Simulation summary

Crystal, Space group, System, Functional, Remark, Result, observed
Sr2PtAuAl12, I4/mmm, -, AM05, -, mean density of states in a window of roughly ±0.4 eV centred on E_F 0.248 states/eV per atom, -
Pb3O4, Pbam, -, PBEsol, -, m_e* 0.57 m_e, -
MgZnO2, P3m1, -, HSE06, -, calculated minimum vertical band gap 3.519 eV, "MgZnO2 (alloy, P63mc): band gap = 4.5 eV (film)"
BaZnPb6, P4/mmm, on the lattice of BaZnIn6, mTASK, -, calculated band gap 0.00 eV, -
PbZn5Se4Te2, P3m1, -, PET-OMat-S (machine-learned potential), -, volume per atom 28.0 Å³ per atom, -
HfTe2, P6_3mc, "+1.6% biaxial strain in the (0001) plane, other dimensions held", rev-vdW-DF2, -, mean density of states in a window of roughly ±0.2 eV centred on E_F 0.274 states/eV per atom; strain energy 3.601 meV atom⁻¹; average in-plane stress (σ_xx + σ_yy)/2 (tensile > 0) 1.233 GPa, -
Cd2Al2SiGeO8F2, C2, "-2.4% uniaxial strain along [010], other dimensions held", HSE06, -, average nearest-neighbor distance 1.796 angstrom; minimum distance from Al to its nearest neighbors 1.829 angstrom; longest Al bond length in the first coordination shell 1.881 angstrom, -
HfZrTi2O8, P422, -, PBEsol, -, heat of formation -3.30 eV/atom, -
Hf6WSi, Pm-3, -, PBEsol, -, heat of formation -0.05 eV/atom, -
AuPd4NiSn2, Amm2, -, MACE-MPA-0 (machine-learned potential), -, volume per atom 16.5 Å³ per atom, -
PtCo2Ni2Si10, R3m, at 3 GPa, PBEsol, -, volume per atom 13.1 Å³ per atom, -
Ta4VWMn2, P4/mmm, -, PBEsol, -, mean density of states in a window of roughly ±0.2 eV centred on E_F 0.630 states/eV per atom, -
SnIrF6, R-3, -, r2SCAN, doubtful, calculated band gap 0.00 eV, -
K2Cu, P6/mmm, -, AM05, -, volume per atom 33.5 Å³ per atom, -
Zn4SSe3, Pmm2, -, MACE-MPA-0 (machine-learned potential), -, volume per atom 22.8 Å³ per atom, -
CaAg, Pm-3m, -, SevenNet-0 (machine-learned potential), -, bulk modulus 39 GPa, -